r²SCAN gives Ge substituting for Al in wurtzite AlAs (P63mc) (12.5% Ge) a computed widest gap near the Fermi level of 0.561 eV and a computed gap between filled and empty levels of 0.000 eV. Measurements on undoped AlAs (F-43m) find a band gap of 2.16 eV.
DFT-LDA predicts that ordered Mg<sub>0.5</sub>Zn<sub>0.5</sub>Ga<sub>2</sub>O<sub>4</sub> (F-43m, cubic) has a computed widest gap near the Fermi level of 2.723 eV and a computed gap between filled and empty levels of 2.723 eV. Experiment gives Mg0.5Zn0.5Ga2O4 (alloy, spinel, Fd-3m) a band gap of 4.75 eV (single crystal).
r²SCAN predicts that trigonal Te (P3121) (under +1.2% of biaxial strain in the (0001) plane) has a computed widest gap near the Fermi level of 0.210 eV and a computed gap between filled and empty levels of 0.210 eV. Experiment gives unstrained Te (P3121) a band gap of 0.33 eV.
vdW-DF-C09 predicts that Cl replacing O (6-fold site) in ordered SrZr<sub>0.5</sub>Ti<sub>0.5</sub>O<sub>3</sub> (I4/m, tetragonal) (on 1 of 18 sublattice sites) has a computed widest gap near the Fermi level of 2.635 eV and a computed gap between filled and empty levels of 0.000 eV.
GGA-PBE gives Sn replacing Al (site 2 of 2) in ordered In<sub>0.5</sub>Ga<sub>0.5</sub>AlO<sub>3</sub> (R3, rhombohedral) (on 1 of 8 sublattice sites) a computed widest gap near the Fermi level of 2.391 eV and a computed gap between filled and empty levels of 0.000 eV.
HSEsol gives Cd replacing Al (site 3 of 4) in kyanite (Al<sub>2</sub>SiO<sub>5</sub>) (on 1 of 8 sublattice sites) a computed widest gap near the Fermi level of 5.500 eV, a computed gap between filled and empty levels of 0.631 eV, a net spin moment of the cell of 1 μB and a largest spin moment on one atom of 0.287 μB. In the lab, undoped Al2SiO5 (kyanite, P-1) shows a band gap of 9.4 eV (300 K, normal-incidence specular reflectance).
r2SCAN+rVV10 predicts that a neutral Si interstitial in SiO2 (I4/mcm) (24-atom cell) (remark: doubtful) has a computed widest gap near the Fermi level of 2.507 eV. Measurements on undoped SiO2 (amorphous, fused silica) find a band gap of 9.0 eV (298 K).
PBEsol+D3 predicts that a neutral missing As atom (next to 4 Al) in GaAl<sub>2</sub>As<sub>3</sub> (P3m1, trigonal) (24-atom host supercell) (remark: doubtful: the moment doesn't fit the electron count, so bands are partly filled on this k-mesh) has a computed widest gap near the Fermi level of 0.225 eV and a computed gap between filled and empty levels of 0.000 eV.